HSE06 run on Hf₃Mo₂Se₉Te in P3m1 finished: theoretical band gap = 0.00 eV
rVV10 run on C8H8N4O2 in P21/c, at 1.5 GPa finished: theoretical band gap = 4.11 eV
HSE06 run on In₅GaSb₆ in C222, +2% equibiaxial strain in (010) finished: theoretical band gap = 0.00 eV
revPBE0 run on BaAl₂Zr₂O₈ in P3̄ finished: theoretical band gap = 6.72 eV
HISS run on VPt₂S₆ in R3̄, magnetic moments reversed on every other (0001) plane (remark: doubtful: the run may have ended in a false, metastable or unconverged electronic or spin state) finished: theoretical band gap = 0.00 eV
r²SCANh run on Mg₃S₂Se in Cc finished: theoretical band gap = 4.29 eV
HSE06 run on Al₇NSb₆ in I4̄m2 finished: theoretical band gap = 0.76 eV
HSE06 run on Sr₂MgTe₃ in P3̄m1, P3̄m1 configuration, 17% heteroatomic pairs finished: theoretical band gap = 1.89 eV
rev-vdW-DF2 run on HfSnSe₄ in Imm2 finished: theoretical band gap = 0.00 eV
evGW0@r²SCAN run on Na4CdAs2 in R-3m finished: theoretical band gap = 1.39 eV
rVV10 run on SbPS in P4/nmm, in the SbPSe lattice finished: theoretical band gap = 0.00 eV
optB88-vdW run on PbHOBr in P6₃mc finished: theoretical band gap = 2.92 eV
LDA+SOC run on La₃RuSn in Pm3̄m finished: theoretical band gap = 0.00 eV
CAM-B3LYP run on Ga₈P₄As₃Sb in P3m1 finished: theoretical band gap = 3.17 eV
LDA run on PdCo3 in P-6m2 finished: theoretical band gap = 0.00 eV
HISS run on HfZrB4 in P6/mmm, -3% biaxial strain in the (10-10) plane finished: theoretical band gap = 0.00 eV
HSE06 run on Ba₄SrO₅ in I4/m finished: theoretical band gap = 3.47 eV
HISS run on HfZrFe₄ in P3̄m1 finished: theoretical band gap = 0.00 eV
r²SCAN+D3(BJ) run on Zr₂NbReS₈ in Imm2, [001] axis strained uniaxially by -0.75% finished: theoretical band gap = 0.00 eV
HSE06 run on NiRuAl₃ in Cmcm finished: theoretical band gap = 0.00 eV
DD-r²SCANH run on hexagonal GaP, +3.38% shear, axes [11̄00] and [112̄0] finished: theoretical band gap = 1.90 eV; vs experiment: GaP (P63mc): band gap = 2.19 eV (nanostructure, film, 10 K, photoluminescence excitation)
PBEsol0 run on InAl₅PSb₅ in P3m1 finished: theoretical band gap = 1.11 eV
mBEEF run on K₂VBr₆ in Fm3̄m, FM finished: theoretical band gap = 0.00 eV
HSE06 run on Pb₂SnS₃ in I4/mmm finished: theoretical band gap = 0.34 eV